Calculated properties

1. hcp Re (space group P63/mmc, no. 194): DFT-PBEsol elastic Debye temperature 401.4 K [experiment: Debye temperature 415 K (calorimetric, low-temperature specific heat)]
2. hcp Pb (space group P63/mmc): WC (remark: doubtful) mean Fermi velocity 10.46 10⁵ m/s
3. C54 TiSi2, uniaxial [010] strain of -1.5%: DFT-PBEsol longest distance from Si to its first shell of neighbours 2.760 Å, mean transverse strain 0.105 %
4. In4PN3 (space group P-43m, no. 215): DFT-PBE energy of mixing from InP and InN in the F-43m structure 122.5 meV/atom
5. lutetium vanadium sulfide (LuVS4) (space group I41/amd, no. 141): DFT (r2SCAN) mean electron effective mass 0.60 electron masses
6. D022 VAl3 (space group I4/mmm), +1% biaxial strain in the (001) plane: LAK mean Fermi velocity 2.271 10⁵ m/s
7. indium sulfide (In2S3) (space group Cc, no. 9): PET-OMAD-S (machine-learned potential) volume 25.5 Å³ per atom [experiment: In2S3 (R-3c): volume 21.83 Å³/atom (diffraction)]
8. w-BN (space group P63mc): r²SCAN+rVV10 mean electron effective mass 0.40 electron masses
9. Ga2Se3 (space group C2/m): DFT-PBEsol density of states within about 0.2 eV of the Fermi level 0.090 states/eV per atom
10. lead mercury telluride (Pb2HgTe3) (space group P-3m1, no. 164): WC lowest optical phonon at the zone centre (negative if imaginary) 44.85 cm⁻¹
11. NaCl-type LiI: DFT (r2SCAN) (remark: doubtful: the result may have an error that comes from the set-up or the analysis) mean electron effective mass 0.45 electron masses
12. half-Heusler LiZnP, uniaxial [111] strain of -1.5%: DFT-PBEsol energy relative to the unstrained cell 1.658 meV/atom, uniaxial stress, positive in tension -2.158 GPa
13. barium boride (BaB6) (space group Pm-3m, no. 221): PET-OMAD-S (machine-learned potential) longitudinal speed of sound in a polycrystal 8.866 km/s, transverse speed of sound in a polycrystal 5.805 km/s, elastic Debye temperature 852.9 K [experiment: Debye temperature 824 K]
14. titanium indium germanide (Ti3InGe) (space group Pm-3m, no. 221): DFT-PBEsol density of states within about 0.2 eV of the Fermi level 1.004 states/eV per atom, shear modulus (Hill average) 41.46 GPa, Young's modulus (Hill average) 108.6 GPa, elastic constant C11 259.2 GPa, elastic constant C12 12.87 GPa, elastic constant C44 15.75 GPa
15. A15 Nb3Os (space group Pm-3n, no. 223): DFT-PBE volume 17.3 Å³ per atom [experiment: volume 16.79 Å³/atom (diffraction)]
16. lanthanum silver boride (LaAg3B2) (space group P6/mmm, no. 191), with the lattice vectors of LaRh3B2: DFT-PBEsol mean distance to the nearest neighbour 2.367 Å, mean distance from the Ag site to its 4 nearest neighbours 2.215 Å
17. rock-salt ScSe (space group Fm-3m): rev-vdW-DF2 volume 20.3 Å³ per atom [experiment: volume 20.09 Å³/atom (diffraction)]
18. titanium zirconium nitride (TiZr2N3) (space group I4/mmm, no. 139): PET-OMAD-S (machine-learned potential) shear modulus (Hill average) 138.0 GPa, Young's modulus (Hill average) 346.9 GPa, elastic constant C11 414.1 GPa, elastic constant C12 205.4 GPa, elastic constant C13 107.4 GPa, elastic constant C33 474.8 GPa
19. B2 AuZn (space group Pm-3m, no. 221), uniaxial [111] strain of -0.5%: DFT-PBEsol (remark: without LO-TO splitting) highest zone-center phonon frequency 149 cm⁻¹
20. palladium gold indium antimonide (PdAuInSb) (space group P3m1, no. 156): PET-OMAD-S (machine-learned potential) formation energy -0.32 eV per atom
21. GaBP2 (space group P-4m2, no. 115), -1.5% (001) biaxial strain: DFT-PBEsol shear modulus (Hill average) 83.08 GPa, Young's modulus (Hill average) 204.8 GPa, elastic constant C11 249.2 GPa, elastic constant C12 43.84 GPa, elastic constant C13 78.79 GPa, elastic constant C33 247.8 GPa
22. LiBSiO4 (space group I-4, no. 82): DFT-PBEsol volume 9.5 Å³ per atom [experiment: volume 9.29 Å³/atom (diffraction)]
23. hexagonal close-packed Li: DFT-PBEsol density 0.571 g/cm³, mean distance to the nearest neighbour 3.054 Å, lattice constant a 3.058 Å, lattice constant c 4.984 Å, mean distance from the Li site to its 12 nearest neighbours 3.056 Å [experiment: density 0.544 g/cm³ (hcp, 78 K, X-ray diffraction), a = 3.103 Å (hcp, 78 K, X-ray diffraction)]
24. ordered Cs0.75Na0.25Cl (space group Pm-3m, no. 221): DFT (LDA) volume 35.4 Å³ per atom
25. B11 TiAg: DFT-PBEsol (remark: doubtful) mean Fermi velocity 2.571 10⁵ m/s
26. Heusler HfPd2Al (space group Fm-3m): DFT-PBEsol formation energy -0.84 eV per atom
27. Ag (space group Fm-3m): PET-OMAD-S (machine-learned potential) Poisson's ratio (Hill average) 0.339, longitudinal speed of sound in a polycrystal 3.930 km/s, transverse speed of sound in a polycrystal 1.941 km/s, elastic Debye temperature 254.3 K [experiment: Poisson's ratio 0.37 (polycrystal, 295 K), longitudinal speed of sound 3.65 km/s (polycrystal, 295 K), transverse speed of sound 1.61 km/s (298 K), Debye temperature 226 K (fcc, calorimetric, low-temperature limit)]
28. TaHfC2 (space group P-3m1): DFT-PBEsol bulk modulus 266 GPa
29. intermetallic AgSn3 (space group I4/mmm, no. 139): PET-OMat-S (machine-learned potential) lowest optical phonon at the zone centre (negative if imaginary) 35.14 cm⁻¹
30. MgCu2-type BaPt2: DFT (LDA) density of states within about 0.2 eV of the Fermi level 0.563 states/eV per atom
31. Cu2InAlO4 (space group R-3m): DFT-PBEsol formation energy -1.57 eV per atom
32. B3 AlP, uniaxial [001] strain of +2%: DFT-PBEsol (remark: without LO-TO splitting) highest zone-center phonon frequency 433 cm⁻¹ [experiment: unstrained AlP (F-43m): zone-centre TO phonon 54.6 meV (300 K)]